Simulation summary

Q: What does DFT-HSE06 give for InBi (indium bismuthide) (space group P4_2/mnm)?
A: The theoretical band gap is 0.00 eV.

Task: estimate the DFT-PBEsol result for ordered In0.2Ga0.8P (space group I-4m2).
Answer: hole mass (harmonic mean over directions) 0.203 m_e, shear modulus (Hill average) 47.61 GPa, Young's modulus (Hill average) 119.4 GPa, elastic constant C11 152.5 GPa and elastic constant C12 29.81 GPa

Task: estimate the DFT-PBEsol result for Pb substituting for Pd (site 2 of 2) in TiAl3-type Pd3In (space group I4/mmm) (1 in 24) (remark: doubtful).
Answer: substitution energy 1.08 eV

Q: What does DFT-r2SCAN give for AlB2-type YB2 (space group P6/mmm)?
A: The lattice constant a is 3.301 Å, the lattice constant c is 3.863 Å, the density is 5.036 g/cm³, the mean distance to the nearest neighbour is 2.175 Å and the shortest distance between two atoms is 1.906 Å.
In experiments on it, a = 3.304, c = 3.846 Å (diffraction) and the density is 5.07 g/cm³ (AlB2 type, calculated from lattice constants, X-ray density).